Simulation summary

At the r2SCAN+rVV10 level, AuFrPaTe3 (space group Cmcm) shows a maximum sphere-projected spin moment of 1.08 μ_B.

According to DFT-r2SCAN, ordered Cs0.5Rb0.125K0.375F (space group R-3m) has an energy above the convex hull of 21 meV/atom, a cohesive energy of 3.68 eV/atom and a theoretical density of 3.96 g/cc.

At the r2SCAN+rVV10 level, KSmGeSe4 (space group P21) shows a V/N of 28.5 A^3/atom. Experiment gives it a volume of 28.80 Å³/atom (298 K, diffraction).

At the DFT-r2SCAN level, YMgPd2As2 (space group P63/mmc) shows a formation energy of -0.94 eV/atom.

According to DFT-r2SCAN, smithsonite (CO3Zn) has a VB1–VB2 splitting of 0.37 eV.

At the DFT-r2SCAN level, O12P3Sb2 (space group R-3) shows an O 2p electron count per atom (filled states) of 4.9 and a VBM-referenced center of mass of the occupied O 2p partial DOS of -5.04 eV.

According to DFT-r2SCAN, Ag5AuF2 (space group I4/mmm) has a D(EF) with spin-orbit interaction of 0.16 per eV per atom.

According to DFT-r2SCAN, B6Nb3V2 (space group Cmmm) has an elastic stiffness constant C11 of 596 GPa, an elastic stiffness constant C12 of 118 GPa, an elastic stiffness constant C13 of 155 GPa, an elastic stiffness constant C22 of 579 GPa, an elastic stiffness constant C23 of 161 GPa and an elastic stiffness constant C33 of 493 GPa.

According to DFT-r2SCAN, La4MgZn2 (space group R-3m) has a 450 nm reflectance of 62 %, a 550 nm reflectance of 59 %, a 633 nm reflectance of 59 % and a 650 nm reflectance of 58 %.

According to DFT-r2SCAN, Cu4LaPd (space group P-6m2) has an imaginary dielectric function ε2 (interband only) at 3 eV of 11 and an imaginary dielectric function ε2 (interband only) at 5 eV of 6.6.

According to DFT-r2SCAN, Ir5Y6 (space group Immm) has an electronic DOS at the Fermi energy of 0.42 per eV per atom.

According to DFT-r2SCAN, LaMg3Y2 (space group P4/mmm) has a La-5d N(EF) per eV per La atom of 1.85, a La-4f N(EF) per eV per La atom of 0.18 and an Y-4d N(EF) per eV per Y atom of 1.75.

According to DFT-r2SCAN, CoRh2Te2 (space group Ibam) has a magnetic moment per atom of 0.00 Bohr magnetons per atom.

According to DFT-r2SCAN, Ga5La3Ni (space group P-62m) has a real part of the dielectric function at 633 nm of 1.8 and an Im(ε) at 633 nm of 30.

According to DFT-r2SCAN, LaY (space group Pmmn) has a worst-axis resistivity scaling figure of merit ρ0 × λ of 61.6 ×10⁻¹⁶ Ω m².

At the DFT-HSE06 level, Br6InLi2Sb (space group R-3) shows a theoretical band-gap energy of 2.44 eV.

At the r2SCAN+rVV10 level, NaMn(SCN)3·3H2O (space group P-3) shows a bulk elastic modulus of 20 GPa.

At the r2SCAN+U level, MgMnO6U (space group P4_2nm) shows an average spin moment per Mn atom including induced moments of 3 μ_B.

At the DFT-r2SCAN level, FeNiPt2 (space group I4/mmm) shows an electric field gradient Vzz at Fe of -2.16 ×10²¹ V/m², an EFG asymmetry (Fe) of 0.00, an electric field gradient Vzz at Ni of 2.62 ×10²¹ V/m², an EFG asymmetry (Ni) of 0.00, a Ni NQCC (absolute value) of 10.3 MHz and a highest ν_NQR(Ni) of 5.13 MHz.

At the r2SCAN+U level, K2PbNi(NO2)6 (space group Fm-3) shows a V/N of 13.4 A^3/atom. In experiments on it, the volume is 13.45 Å³/atom (diffraction).

According to DFT-r2SCAN, Co2RuSc4Sn (space group R-3m) (remark: metallic, and in good metals electrons carry most of the heat) has a bulk modulus divided by modulus of rigidity of 1.77, a longitudinal speed of sound of 5.38 km/s, a sound velocity vT (shear mode) of 3.05 km/s, an average sound speed v_avg of 3.40 km/s, a Debye temperature (ΘD) of 387 K and a minimum lattice thermal conductivity κ_min of 0.94 W/m·K.

According to DFT-r2SCAN, W2MoAl (space group P42/mmc) has a real part of the dielectric function at 633 nm of 7.5 and an Im(ε) at 633 nm of 30.

According to DFT-r2SCAN, Ag4Au7Pt (space group P-1) has a first-neighbor distance r(Pt–Au) of 2.86 Å, a distance between nearest gold atoms of 2.87 Å and a first-neighbor distance r(Ag–Au) of 2.88 Å.

According to DFT-r2SCAN, AuCa2Ga5 (space group Cmcm) has a hyperbolic window width of 0.00 eV and an absorptive part ε2 of the interband dielectric function averaged from 800 to 2500 nm of 44.

According to DFT-r2SCAN, BaGa2Ir2 (space group I4/mmm) has a Ba 5p electron count per atom (filled states) of 5.9, an EF-referenced center of mass of the occupied Ba 5p partial DOS of -13.20 eV, an Ir 5d electron count per atom (filled states) of 8.2, an EF-referenced center of mass of the occupied Ir 5d partial DOS of -2.44 eV, a Ga 4s electron count per atom (filled states) of 1.3 and an EF-referenced center of mass of the occupied Ga 4s partial DOS of -6.83 eV.

At the DFT-r2SCAN level, FeHfInIr (space group F-43m) shows a D(EF) with spin-orbit interaction of 0.46 per eV per atom.

At the r2SCAN+U level, Fe4Gd3O12Y (space group Pm) shows an electron effective mass along the c axis of 2.6 m_0, an electron effective mass along [100] of 8.1 m_0 and an electron effective mass along the b axis of 9.3 m_0.

According to r2SCAN+U, FeMgNiO9P2 (space group Pnma) has a Bader volume averaged over Mg sites of 5.5 Å^3, a Bader volume averaged over Ni sites of 8.2 Å^3, a Bader volume averaged over Fe sites of 7.4 Å^3, a Bader volume averaged over P sites of 2.7 Å^3 and a Bader volume averaged over O sites of 14.2 Å^3.

At the DFT-r2SCAN level, C2InTi4Zn (space group P-6m2) shows an imaginary dielectric function ε2 (interband only) at 0.5 eV of 31, an imaginary dielectric function ε2 (interband only) at 0.75 eV of 34, an imaginary dielectric function ε2 (interband only) at 1 eV of 24, an imaginary dielectric function ε2 (interband only) at 1.25 eV of 21, an imaginary dielectric function ε2 (interband only) at 1.5 eV of 20 and an imaginary dielectric function ε2 (interband only) at 2 eV of 16.

At the r2SCAN+rVV10 shifted to the HSE06 gap level, Br2Ge2O (space group C2/m) shows a lowest photon energy with direct absorption coefficient α_dir ≥ 1 μm⁻¹ of 3.48 eV, a theoretical E_onset − Eg of 0.09 eV, a lowest photon energy with direct absorption coefficient α_dir ≥ 10 μm⁻¹ of 3.57 eV, a 589 nm absorption coefficient due to k-conserving transitions of 0.00 per μm and a limiting efficiency of a 0.5-micrometre-thick solar cell based on the direct absorption spectrum of 1.4 %.

According to r2SCAN+rVV10, CaCl8Ga2Hg (space group R-3) has a Bader volume averaged over Ca sites of 13.4 Å^3, a Bader volume averaged over Hg sites of 39.2 Å^3, a Bader volume averaged over Ga sites of 11.0 Å^3 and a Bader volume averaged over Cl sites of 31.3 Å^3.

At the DFT-r2SCAN level, Sr2Ca (space group I4/mmm) shows a V/N of 52.0 A^3/atom.